DFT results

compound & space group & case & experiment & method & largest spin moment on one atom [μB] & energy relative to the unstrained cell [meV/atom] & uniaxial stress, positive in tension [GPa] \\
\hline
tetragonal Mn1 O2 & No. 102 & +1% strain applied along the [110] axis & unstrained Mn1 O2 (rutile, P42/mnm): ordered moment 2.34 μB (for Mn, neutron scattering) & PBE & 2.215 & 1.152 & 3.860 \\